BaPb₂Sb₂ (Cmc2₁, orthorhombic)
functional: PBEsol
calculated energy gap: 0.00 eV

HfTaN₂ (P-6m2, hexagonal)
functional: LDA
atomic volume: 10.6 Å³ per atom

BiScSeTe₂, isolated sheet, +4.8% uniaxial strain along a shortest lattice vector
functional: r2SCAN
electron affinity χ: 4.75 eV

RuO2 (P42/mnm), at 4.5 GPa
functional: PBEsol
atomic volume: 10.1 Å³ per atom
lab value: RuO2 (P42/mnm) at ambient pressure: volume = 10.45 Å³/atom (diffraction)

Sr₃ZrTiRuO₉ (P3m1, trigonal), -1.6% uniaxial strain along [0001]
functional: PBEsol
atomic volume: 12.4 Å³ per atom

HfZrO₄ (HZO) (Pc, monoclinic), +2% biaxial strain in the (100) plane, other dimensions held
functional: PBEsol
CBM effective mass: 1.37 m_e

GaAlO₃ (Pm-3m, cubic)
functional: revTPSS
electronic DOS in a window of about ±0.2 eV centered on the Fermi energy: 0.424 states/eV per atom

YCrO₃ (yttrium chromite) (Pnma, orthorhombic), spins ferromagnetic
functional: LAK
magnetization M: 0.60 μB/atom

beta-tetraphosphorus pentasulfide
functional: PET-OMAD-S+D3(BJ) (machine-learned potential)
atomic volume: 19.6 Å³ per atom
lab value: volume = 23.20 Å³/atom (diffraction)

HfGeO4 (P-421m)
functional: r2SCAN
C13: 162.5 GPa
C33: 507.8 GPa
C44: 126.8 GPa
νH: 0.275
longitudinal wave speed cL in a polycrystal: 7.061 km s⁻¹
transverse acoustic velocity vT in polycrystalline form: 3.932 km s⁻¹

Mg2Zn2Si4P3N5 (P1), -2% uniaxial strain along [100]
functional: PBE+D4
calculated Eg^dir: 1.879 eV

Ti4Nb2C3N3 (Pm), +0.8% biaxial strain in the (001) plane
functional: r2SCAN
electronic DOS in a window of about ±0.4 eV centered on the Fermi energy: 0.319 states/eV per atom
ΔE vs. the undeformed cell: 2.153 meV atom⁻¹
mean in-plane stress (negative in compression): 4.366 GPa

InGaO₃ (R3c, rhombohedral), +4.5% uniaxial strain along [0001], other dimensions held
functional: PBE+D3
remark: doubtful
directionally averaged hole effective mass (harmonic mean): 1.466 m_e

GaAlSb2 (P3m1)
functional: PBE
calculated Eg^dir: 0.404 eV

Rb₂AgInCl₆ double perovskite, on the lattice of Cs2AgInCl6
functional: HSE06@PBE
calculated energy gap: 2.26 eV

Cd₈S₅Se₃ (Pm, monoclinic), +0.5% uniaxial strain along [001]
functional: LDA
atomic volume: 25.3 Å³ per atom